With PBEsol, we obtain for InAl4As4P in R3m a volume per atom of 23.3 Å³/atom.
Calculations on In2Ga2P3As in Cmm2 with r²SCAN+rVV10 yield a volume per atom of 23.3 Å³/atom.
With r²SCAN, we obtain for V3PdAu in Fmm2 a volume per atom of 14.4 Å³/atom.
Calculations on Zr2Fe in Cmcm with HSE12s (remark: doubtful: it relaxed to a cell whose proportions differ from the given one's by over 8%) yield a volume per atom of 20.7 Å³/atom. Experiment gives Zr2Fe (I4/mcm) a volume of 19.01 Å³/atom (diffraction).
Calculations on RbBC in P63/mmc with PET-OMAD-S (machine-learned potential) yield a volume per atom of 12.5 Å³/atom.
Calculations on NiSn in P63/mmc with HSE06 yield a volume per atom of 16.9 Å³/atom. Experiment gives it a volume of 18.18 Å³/atom (diffraction).
Calculations on Mg5AsP7 in Cm with r²SCAN yield a volume per atom of 18.6 Å³/atom.
Calculations on Re3N in P-6m2 with vdW-DF3-opt2 yield a volume per atom of 12.3 Å³/atom.